Computed values

orthorhombic PtCe (space group Cmcm) by PBE0 -> ΔEf -1.31 eV per atom [measured: formation enthalpy = -207.6 kJ/mol (298 K, high temperature calorimetry)]
C15 Pt2La by PBE0 -> ΔEf -1.22 eV per atom
TiMn (space group Fd-3m) by r²SCAN -> ΔEf -0.11 eV per atom
cubic yttrium platinum antimonide (space group F-43m) by revTPSS -> ΔEf -1.18 eV per atom
monoclinic GaCuBa2 (space group Cm) by r2SCAN+rVV10 -> ΔEf -0.24 eV per atom
monoclinic K8I3Br4 (space group C2/m) by r2SCAN+rVV10 -> ΔEf -1.69 eV per atom
trigonal AuSc3CN (space group P-3m1) by r²SCAN -> ΔEf -1.12 eV per atom
CdSb (space group Pbca) by vdW-DF3-opt2 -> ΔEf -0.02 eV per atom [measured: formation enthalpy = -14 kJ/mol (298 K, thermochemical tables)]
triclinic TcWTe4 (space group P1) by r2SCAN+rVV10 -> ΔEf -0.20 eV per atom
monoclinic Cs3Ge2H4 (space group C2/c) by r2SCAN+rVV10 -> ΔEf -0.19 eV per atom
Th2CH (space group P3m1) by r²SCAN -> ΔEf -0.49 eV per atom
Ba4In2O (space group P-1) by r²SCAN -> ΔEf -1.14 eV per atom
D022 VAl3 (space group I4/mmm) by HSE06+D3 -> ΔEf -0.38 eV per atom [measured: formation enthalpy = -111 kJ/mol (at 298 K, by calorimetry)]
cobalt triantimonide skutterudite by vdW-DF2 -> ΔEf -0.01 eV per atom [measured: formation enthalpy = -15 kcal/mol, or -0.163 eV/atom (298 K)]
Rb5HfS4 (space group Pmmn) by r2SCAN+rVV10 -> ΔEf -1.38 eV per atom
PtS (space group P42/mmc) by PBE0 -> ΔEf -0.65 eV per atom [measured: formation enthalpy = -81.6 kJ/mol (cooperite)]
hexagonal zirconium(III) chloride (space group P63/mcm) by r²SCAN -> ΔEf -2.06 eV per atom [measured: ZrCl3 (phase not stated): formation enthalpy = -179 kcal/mol (single crystal, 298.15 K)]
rhombohedral Mg2Sc2C (space group R-3m) by r²SCAN -> ΔEf -0.36 eV per atom
H-phase AlTi2N by r2SCAN0 -> ΔEf -1.29 eV per atom
triclinic Np2Tl3O7 (space group P-1) by r²SCAN -> ΔEf -2.29 eV per atom
TiNbO4 (space group I-4m2) by r2SCAN+U -> ΔEf -3.08 eV per atom
cubic Laves phase Rh2Sm by r2SCAN0 -> ΔEf -0.89 eV per atom [measured: formation enthalpy = -0.6789 eV/atom (direct synthesis calorimetry at 1273 K)]
tetragonal ZnCuK2F6 (space group P4/mbm) by r2SCAN+U -> ΔEf -2.63 eV per atom
chalcostibite copper antimony disulphide by revTPSS -> ΔEf -0.20 eV per atom [measured: formation enthalpy = -126.9 kJ/mol (powder, 298 K, EMF with a Cu+ solid electrolyte)]